DFT results

Sn2Pb3S3Se2(110) in I4mm, film thickness 11.8 Å by DFT-r2SCAN -> surface energy 0.09 J/m2
SnPd3(100) in I4/mmm, film thickness 8.1 Å by DFT-PBEsol -> computed band gap 0.00 eV
Al6PAs3Sb2 in Pm by r2SCANh -> computed widest gap near the Fermi level 1.593 eV, computed gap between filled and empty levels 1.593 eV
Al4Si(110) in I4/m, film thickness 13.2 Å by DFT-HSE06 -> computed band gap 0.00 eV
ZrNiSi in Pnma, neutral Si vacancy, 24-atom cell, from the pure elements by DFT-PBEsol -> defect formation energy 3.83 eV
Y2Al3Si2 in C2/m, (100) surface, 14.9 Å film by DFT-r2SCAN -> density of states within about 0.2 eV of the Fermi level 0.417 states/eV per atom
Au4Ag in I4/mmm, In substituting for Ag, 1 in 5 by MACE-MPA-0 (machine-learned potential) -> substitution energy -0.31 eV
MgBe2P2 in P-3m1, (11-20) surface, 7.3 Å film by DFT-PBEsol -> ionization energy 4.99 eV
Ti4La3O12 in Amm2, neutral interstitial hydrogen, relative to the pure elements, supercell of 38 atoms by r2SCAN+D3(BJ) -> defect formation energy 0.51 eV
Ga4Sc2La(100) in Immm, film thickness 8.1 Å by DFT-r2SCAN -> work function 3.72 eV
Co2FeW in P4/mmm by SCAN -> density of states within about 0.4 eV of the Fermi level 0.713 states/eV per atom
HfTaS2Se2 in C2/m, sheet, 1 layer by PET-MAD-S 1.6 (machine-learned potential) (remark: doubtful: it includes the strain energy of another functional's geometry) -> energy of formation -1.32 eV/atom
Ba2SeTe in R-3m, (11-20) surface, 19.0 Å film by DFT (LDA) (remark: doubtful: it includes the strain energy of another functional's geometry) -> surface energy 0.65 J/m2
AlIn3AsSb3 in Amm2, substitutional germanium on the arsenic site, 1 out of 4 by PET-OMAD-S (machine-learned potential) -> substitution energy 0.92 eV
Mn3Sb, (111) thin film, thickness ~9 Å, Fe replacing the outermost Mn atoms by DFT-HSE06 -> density of states within about 0.2 eV of the Fermi level 0.368 states/eV per atom, spin polarisation near the Fermi level -36.98 %, largest spin moment on one atom 3.573 μB
Mo3WSeS7 in Cm by rVV10 -> energy of formation -0.90 eV/atom
IrRh4In5 in P4/mmm by MACE-MPA-0 (machine-learned potential) -> elastic constant C44 77.14 GPa, Poisson's ratio (Hill average) 0.361, longitudinal speed of sound in a polycrystal 4.267 km/s, transverse speed of sound in a polycrystal 1.989 km/s, elastic Debye temperature 259.3 K
ordered Cd0.5Zn0.5S in Pmm2 by TASK -> computed widest gap near the Fermi level 2.897 eV, computed gap between filled and empty levels 2.897 eV
Ti4N5(100) in I4/m, film thickness 9.9 Å by DFT-HSE06 -> computed band gap 0.00 eV
rocksalt CeSb(001), film thickness 12.5 Å by optPBE-vdW -> net moment 0.43 μB/atom
La6BiSe5 in C2/m by HSE12s -> computed band gap 0.00 eV
BaHf3N4 in P63/mmc, Bi substituting for Hf (site 2 of 2), 1 in 18 by rev-vdW-DF2 -> density of states within about 0.4 eV of the Fermi level 0.266 states/eV per atom
Hf4Ta2Al3C3 in C2/c, neutral C vacancy (site 1 of 2), 24-atom cell, from the pure elements by DFT-r2SCAN -> defect formation energy 3.62 eV
KO3Br in R3m by DFT-r2SCAN -> volume 16.8 Å³/atom; vs measured: volume 16.95 Å³/atom (diffraction)
Zn9Ca2Sr in C2/m, substitutional tantalum on the calcium site, 1 out of 6 by rMS-RPBEl -> density of states within about 0.4 eV of the Fermi level 0.456 states/eV per atom
Al2CaTe4 in Cccm by DFT-HSE06 -> computed widest gap near the Fermi level 2.124 eV, computed gap between filled and empty levels 2.124 eV
InBi3S6 in Cmc21, substitutional selenium on the sulfur site (site 1 of 4), 1 out of 24 by DFT-r2SCAN -> lattice constant a 11.15 Å, lattice constant b 13.86 Å, lattice constant c 6.713 Å, mean distance from the doped site to its nearest neighbour 2.540 Å, change in volume per atom 1.173 %
ZnRh2Hf in P4/mmm, neutral vacancy on the rhodium sublattice, 32-atom supercell by DFT-HSE06 -> density of states within about 0.4 eV of the Fermi level 0.265 states/eV per atom
CuCoTi6(100) in I4/mmm, film thickness 8.4 Å by EAM (force field) -> surface energy 1.49 J/m2
GaAlLi2K4P4 in I222 by PET-OMAD-S (machine-learned potential) -> energy of formation -0.61 eV/atom
YAsO in Imm2 by DFT-r2SCAN -> lattice constant a 3.931 Å, lattice constant b 14.20 Å, lattice constant c 3.960 Å, density 5.404 g/cm³, mean distance to the nearest neighbour 2.358 Å, shortest distance between two atoms 2.247 Å
Pt2Co in P-62m by DFT (LDA) -> density of states within about 0.2 eV of the Fermi level 1.077 states/eV per atom, spin polarisation near the Fermi level -55.83 %, largest spin moment on one atom 1.953 μB